Computed values

PbGeSeTe in P4/mmm, #123 / PET-OMat-S (machine-learned potential) / bulk elastic modulus: 46 GPa
ordered Hf0.25Zr0.25Ti0.5N in Cm, #8, uniaxial strain ε = +3% along [010] / DFT (PBEsol) / atomic volume: 10.7 Å³ per atom
ordered Ge0.3125Si0.6875 in Pm, #6, +0.5% biaxial strain parallel to (001) / DFT (PBEsol) / atomic volume: 21.1 Å³ per atom
orthorhombic tridymite (SiO2) in C2221, #20 / PBE0@PBE / computed band gap E_g: 8.18 eV; vs observed: SiO2 (quartz, P3121): band gap = 9.0 eV (approximate)
TiS3 in P21/m, #11, +1.5% biaxial strain parallel to (001) / GFN1-xTB (tight binding) / atomic volume: 16.5 Å³ per atom; vs observed: unstrained TiS3 (P21/m): volume = 18.12 Å³/atom (293 K, diffraction)
Rh2O3(II)-type Ga2O3 / DFT (PBE) / computed minimum vertical band gap: 2.582 eV; vs observed: Ga2O3 (β, C2/m): smallest direct gap = 4.9 eV (ARPES)
Sr2SbNbTe6 in P-3m1 / DFT (PBEsol) / heat of formation: -0.55 eV per atom
ordered WSe1.5Te0.5 in Imm2, #44, -1.5% biaxial strain parallel to (010) / PET-MAD-S 1.6+D3(BJ) (machine-learned potential) / atomic volume: 21.5 Å³ per atom
Pb3VO4F3 in R3, #146 / PBE+U / unit-cell parameter a: 12.83 Å / c lattice constant: 4.835 Å
ordered WS0.5Se1.5, free-standing 2D crystal / HSE06@PBE (remark: doubtful) / ionization potential (IP): 5.53 eV
LaAl2BiO6 in R32 / PET-OMat-S (machine-learned potential) / atomic volume: 11.1 Å³ per atom
ordered Sn0.2Si0.8C in I-4m2, #119 / DFT (PBEsol) / elastic modulus C33: 339.0 GPa / elastic modulus C44: 193.0 GPa / polycrystalline Poisson's ratio ν (Hill average): 0.194 / Vickers hardness predicted by an empirical model: 23.38 GPa / polycrystalline longitudinal elastic wave velocity v_l: 9.777 km/s / speed of sound (shear waves, polycrystal): 6.025 km/s
InAlN2 in P-4m2 / HSE06@PBE / computed band gap E_g: 2.07 eV; vs observed: Al0.5In0.5N (alloy, wurtzite, P63mc): optical gap = 2.56 eV (film, sputtered on sapphire, degenerate n-type 10^20-10^21 cm-3, Burstein-Moss shifted)
ReMo3O12 in Pm, #6 / r2SCAN+rVV10 / heat of formation: -1.96 eV per atom
Nb3NiSe6 in P6322 / DFT (PBEsol) (remark: not the ground state) / atomic volume: 18.8 Å³ per atom
AlCl3, free-standing 2D crystal, biaxially strained in plane by +2% / DFT (PBEsol) / directionally averaged hole effective mass (harmonic mean): 2.063 m_0 / strain energy: 4.663 meV atom⁻¹ / mean in-plane stress (σ_xx + σ_yy)/2 (negative in compression): 0.996 N/m